{"formula": "alpha-chromium", "xc": "OFR2", "longitudinal speed of sound [km/s]": 6.78, "transverse speed of sound [km/s]": 4.31, "Debye temperature [K]": 615, "expt.": "longitudinal speed of sound 6608 m/s (293 K), transverse speed of sound 3980 m/s (A2 (bcc), 323 K), Debye temperature 630 K (bcc)"}
{"formula": "RbBi2", "sg": "Fd-3m", "xc": "BLYP", "longitudinal speed of sound [km/s]": 2.16, "transverse speed of sound [km/s]": 0.983, "Debye temperature [K]": 95.5, "expt.": "Debye temperature 127 K (single crystal, calorimetric, low-temperature specific heat)"}
{"formula": "EuRu4Sb12", "sg": "Im-3", "xc": "PBE+D3", "longitudinal speed of sound [km/s]": 4.46, "transverse speed of sound [km/s]": 2.39, "Debye temperature [K]": 275, "expt.": "Debye temperature 262 K (filled skutterudite, single crystal, calorimetric, with separate Einstein mode)"}
{"formula": "gallium arsenide", "xc": "BLYP", "longitudinal speed of sound [km/s]": 4.57, "transverse speed of sound [km/s]": 2.80, "Debye temperature [K]": 313, "expt.": "longitudinal speed of sound 5.09 km/s (298 K), transverse speed of sound 3.35 km/s (300 K), Debye temperature 345 K (calorimetric, low-temperature T^3 limit of the heat capacity)"}
{"formula": "chalcopyrite copper indium sulfide", "xc": "vdW-DF-cx", "longitudinal speed of sound [km/s]": 4.69, "transverse speed of sound [km/s]": 2.25, "Debye temperature [K]": 270, "expt.": "Debye temperature 273 K (T -> 0 K)"}
{"formula": "rhombohedral boron carbide", "xc": "optB88-vdW", "longitudinal speed of sound [km/s]": 13.7, "transverse speed of sound [km/s]": 8.51, "Debye temperature [K]": 1427, "expt.": "longitudinal speed of sound 14.07 km/s (ceramic, ultrasonic), transverse speed of sound 8.84 km/s (ceramic, 298 K, ultrasonic), Debye temperature 1300 K (rhombohedral)"}
{"formula": "EuIr2Si2", "sg": "I4/mmm, tetragonal", "xc": "PBE+D3", "longitudinal speed of sound [km/s]": 5.06, "transverse speed of sound [km/s]": 3.02, "Debye temperature [K]": 388, "expt.": "Debye temperature 270 K (single crystal, calorimetric, low-temperature specific heat)"}
{"formula": "fluorite-type CoSi2", "sg": "Fm-3m", "xc": "r²SCAN+D3", "longitudinal speed of sound [km/s]": 7.81, "transverse speed of sound [km/s]": 3.99, "Debye temperature [K]": 572, "expt.": "Debye temperature 520 K (calorimetric, low-temperature specific heat)"}
{"formula": "europium oxysulfate", "sg": "C2/c, monoclinic", "xc": "revPBE+D3", "longitudinal speed of sound [km/s]": 4.99, "transverse speed of sound [km/s]": 2.54, "Debye temperature [K]": 363, "expt.": "Debye temperature 360 K (powder, calorimetric, common value for Y, La and Eu compounds, +/-50 K, heat-pulse calorimetry)"}
{"formula": "hcp Cd", "sg": "P63/mmc", "xc": "PBE+D3", "longitudinal speed of sound [km/s]": 3.03, "transverse speed of sound [km/s]": 1.49, "Debye temperature [K]": 178, "expt.": "longitudinal speed of sound 2.78 km/s (bulk (plate) velocity), transverse speed of sound 1500 m/s (from measured elastic properties), Debye temperature 209 K (low-temperature value)"}
{"formula": "zinc-blende AlAs", "sg": "F-43m", "xc": "rev-vdW-DF2", "longitudinal speed of sound [km/s]": 5.82, "transverse speed of sound [km/s]": 3.34, "Debye temperature [K]": 384, "expt.": "longitudinal speed of sound 5.7 km/s (approximate, derived from GaAs/AlAs superlattice line frequencies with elastic model, along growth axis, Raman folded acoustic phonons), Debye temperature 417 K (sphalerite)"}
{"formula": "gold", "xc": "optB88-vdW", "longitudinal speed of sound [km/s]": 3.00, "transverse speed of sound [km/s]": 0.955, "Debye temperature [K]": 123, "expt.": "longitudinal speed of sound 3.24 km/s (polycrystal, 295 K), transverse speed of sound 1.2 km/s (polycrystal, 295 K), Debye temperature 165 K (compiled low-temperature limit)"}
{"formula": "chalcopyrite cadmium germanium arsenide", "xc": "revPBE+D3", "longitudinal speed of sound [km/s]": 4.16, "transverse speed of sound [km/s]": 2.19, "Debye temperature [K]": 247, "expt.": "longitudinal speed of sound 3.78 km/s, Debye temperature 241 K (calorimetric, specific heat)"}
{"formula": "YB6", "sg": "Pm-3m", "xc": "revPBE+D3", "longitudinal speed of sound [km/s]": 8.67, "transverse speed of sound [km/s]": 4.60, "Debye temperature [K]": 646, "expt.": "Debye temperature 706 K (CaB6-type cubic, single crystal, calorimetric, low-temperature specific heat)"}
{"formula": "Pd", "sg": "Fm-3m", "xc": "revPBE", "longitudinal speed of sound [km/s]": 4.30, "transverse speed of sound [km/s]": 1.95, "Debye temperature [K]": 257, "expt.": "longitudinal speed of sound 4540 m/s (fcc, 293 K), transverse speed of sound 1900 m/s (fcc), Debye temperature 270 K (resistivity, high-temperature value, from about a third of theta to theta)"}
{"formula": "germanium", "xc": "optB86b-vdW", "longitudinal speed of sound [km/s]": 4.92, "transverse speed of sound [km/s]": 3.01, "Debye temperature [K]": 344, "expt.": "longitudinal speed of sound 5.41 km/s, transverse speed of sound 3.1 km/s (293 K), Debye temperature 362 K (value at 0 K)"}